Computed values

Calculations on rock-salt InN [Fm-3m] with PBE yield an arithmetic mean of the Voigt and Reuss shear moduli of 95.21 GPa, a modulus of elasticity (Hill average) of 238.2 GPa, an elastic tensor component C11 of 252.0 GPa, an elastic tensor component C12 of 113.3 GPa, an elastic tensor component C44 of 117.8 GPa and a Hill-averaged Poisson ratio of 0.251. With SCAN, we obtain for trigonal Ru3SiGe4 [P3m1] (-0.75% (0001) biaxial strain) a DOS within ~0.2 eV of E_F of 0.687 states/eV per atom. With PBEsol, we obtain for rhombohedral ordered In0.5Ga0.5P0.5Sb0.5 [R3m] (P = 3 GPa) a calculated band gap of 0.15 eV. Calculations on trigonal ordered Cd0.75Hg0.25S [P3m1] (+1% uniaxial deformation along [11-20]) with r2SCAN yield an a-axis lattice constant of 4.172 Å, a lattice parameter c of 13.55 Å, a ρ_calc of 5.377 g cm⁻³, an average nearest-neighbor distance ⟨d_NN⟩ of 2.552 Å, a shortest bond length from Hg to its first coordination sphere of 2.566 Å and a longest Hg–neighbour distance in the first coordination sphere of 2.575 Å. Calculations on SrTi2B2O7 [R32] with MACE-MPA-0+D3(BJ) (machine-learned potential) yield a formation energy per atom of -2.81 eV atom⁻¹. Calculations on orthorhombic AuZn2Ga2 [Ccc2] (-0.5% (010) biaxial strain) with PBE (remark: doubtful: the k-mesh, or the interpolation on it, may be too coarse) yield a DOS within ~0.2 eV of E_F of 0.304 states/eV per atom. With PBE, we obtain for trigonal ordered Sc0.5In0.5N [P3m1] a formation energy per atom of -0.78 eV atom⁻¹. Calculations on orthorhombic HfNbTi2O8 [Pmmm] (-3.6% (001) biaxial strain) with PBEsol yield a DOS within ~0.4 eV of E_F of 0.339 states/eV per atom, an E(ε) − E(0) of 60.31 meV atom⁻¹ and an avg. in-plane stress (+ = tension) of -25.38 GPa. Calculations on cubic AlB3As4 [P-43m] with PBEsol yield an average volume per atom of 15.9 A^3/atom. Calculations on tetragonal ordered Sn0.1Si0.4Ge0.5 [I-4] (-1% uniaxial deformation along [001]) with PBEsol yield an orientationally averaged effective hole mass (harmonic average) of 0.132 m_0, an E(ε) − E(0) of 0.700 meV atom⁻¹ and a σ (uniaxial, tension positive) of -0.957 GPa. With WC, we obtain for cubic Na2MoO4 (+1% uniaxial deformation along [001]) a calculated E_g (direct) of 4.468 eV. As measured, unstrained Na2MoO4 (Fd-3m) has an optical gap of 4.57 eV (absorption edge from [F(R)hv]^2 plot, UV-Vis diffuse reflectance). With PBE+D3(BJ), we obtain for Sc2In2Te3 [R-3m] a formation energy per atom of -0.37 eV atom⁻¹. Calculations on trigonal PbSi5C6 [P3m1] with GFN1-xTB (tight binding) yield an elastic tensor component C13 of 77.83 GPa, an elastic tensor component C33 of 400.8 GPa and an elastic tensor component C44 of 96.31 GPa. Calculations on B4 MgO with r2SCAN+D3(BJ) yield a formation energy per atom of -2.89 eV atom⁻¹. Experiment gives MgO (periclase, Fm-3m) a formation enthalpy of -601.49 kJ/mol (298 K, calorimetry). Calculations on Mg2LaTaO6 [C2/m] with PBEsol yield a formation energy per atom of -2.92 eV atom⁻¹. Calculations on monoclinic ZrCl4 [P2/c] (applied [010]–[001] shear of +1.5%) with PBE+D3(BJ) yield an E(ε) − E(0) of 0.194 meV atom⁻¹ and a shearing stress (τ) of 0.153 GPa. With PBEsol, we obtain for orthorhombic W5Co [Cmmm] (P = 7.5 GPa) an average volume per atom of 14.6 A^3/atom. With PBE, we obtain for orthorhombic TiSiO4 [Fmmm] an orientationally averaged effective hole mass (harmonic average) of 1.536 m_0. With PBEsol, we obtain for triclinic In2Ga3AsN4 [P1] (+0.8% uniaxial deformation along [001]) a longest As–neighbour distance in the first coordination sphere of 2.517 Å and a mean transverse strain ε_trans of -0.219 %. Calculations on Sr2TiSnO6 [P4/mmm] with PBE (remark: doubtful) yield an orientationally averaged effective hole mass (harmonic average) of 1.138 m_0. With BLYP, we obtain for orthorhombic NbRe [Cmmm] a frequency of the lowest Γ-point optical mode (negative values denote imaginary frequencies) of 126.6 cm^-1. Calculations on hexagonal SrAu5 [P6/mmm] with PBE (remark: doubtful) yield a DOS within ~0.2 eV of E_F of 0.395 states/eV per atom. Calculations on tetragonal Sn2CGe [P-4m2] with LDA yield an average volume per atom of 20.6 A^3/atom. With MACE-MPA-0 (machine-learned potential), we obtain for monoclinic ordered HfS0.5Se1.5 [C2] an arithmetic mean of the Voigt and Reuss shear moduli of 8.03 GPa, a modulus of elasticity (Hill average) of 19.10 GPa, a Hill-averaged Poisson ratio of 0.190, an isotropic aggregate V_P of 2.004 km s⁻¹, a transverse elastic wave velocity in the polycrystal of 1.240 km s⁻¹ and a Debye temperature from elastic constants of 126.7 K. With PBEsol, we obtain for tetragonal ordered Sr0.5Ca0.5TiO3 [I-42m] (-2.4% (001) biaxial strain) (remark: doubtful) an electron effective mass m* of 0.89 m_0. With PBE, we obtain for orthorhombic Ca2Ni2Ge [Fdd2] a maximum site-projected spin moment of 0.000 μ_B. Calculations on hexagonal ordered Ta0.2Nb0.8P [P-6m2] with PET-OMat-S (machine-learned potential) yield an arithmetic mean of the Voigt and Reuss shear moduli of 119.3 GPa, a modulus of elasticity (Hill average) of 295.3 GPa, an elastic tensor component C11 of 273.1 GPa, an elastic tensor component C12 of 119.8 GPa, an elastic tensor component C13 of 124.5 GPa and an elastic tensor component C33 of 441.9 GPa. With PBE+D3(BJ), we obtain for hexagonal WPBr [P-6m2] (constrained to the WPCl lattice) a DOS within ~0.2 eV of E_F of 0.748 states/eV per atom. Calculations on monoclinic MnBr2 [C2/m] with rVV10 yield a B_0 of 24 GPa. In the lab, MnBr2 (P-3m1) shows a bulk modulus of 18.7 GPa. Calculations on monoclinic CuP2 [P2_1/c] (-0.5% (010) biaxial strain) with PBE yield an average volume per atom of 16.2 A^3/atom. Experiment gives unstrained CuP2 (P21/c) a volume of 16.14 Å³/atom (diffraction). With PBEsol, we obtain for CsCl-type HfRu (-1% (110) biaxial strain) a frequency of the lowest Γ-point optical mode (negative values denote imaginary frequencies) of 170.3 cm^-1. With PET-OMAD-S (machine-learned potential), we obtain for trigonal Ta6CN2 [P312] an arithmetic mean of the Voigt and Reuss shear moduli of 134.0 GPa, a modulus of elasticity (Hill average) of 343.9 GPa, an elastic tensor component C11 of 426.9 GPa, an elastic tensor component C12 of 170.6 GPa, an elastic tensor component C13 of 189.1 GPa and an elastic tensor component C33 of 427.6 GPa.